At the DD-RSH-CAM with spin-orbit coupling level, Mo2CF2 (P-3m1) shows a calculated Eg of 0.57 eV. At the HSE06 level, K2AgAsCl6 (#87) shows a calculated Eg of 2.52 eV. According to HSE06, K2Te2Se (#71) has a calculated Eg of 1.05 eV. According to HSE06+D3, Cu7Ga11S20 (#16) has a calculated Eg of 1.74 eV. According to HSE06, Tl2HfF6 (#225) has a calculated Eg of 6.03 eV. At the HSE06 level, Pb2MgWO6 (Fm-3m) shows a calculated Eg of 3.52 eV. At the r²SCAN+rVV10 level, TaNi2TeSe (Pnma) shows a calculated Eg of 0.00 eV. At the HSE06 level, TlCuO (#11) shows a calculated Eg of 1.18 eV. According to r2SCAN, VMoC2 (#194) has a calculated Eg of 0.00 eV. According to r2SCAN, Sc2TeS2 (#71) has a calculated Eg of 1.13 eV. At the r²SCAN+rVV10 level, BaSnP2Se6 (P21) shows a calculated Eg of 2.29 eV. At the G0W0 with spin-orbit coupling level, Li2CdSiS4 (#31) shows a calculated Eg of 4.56 eV. When it is measured, the band gap is 3.76 eV.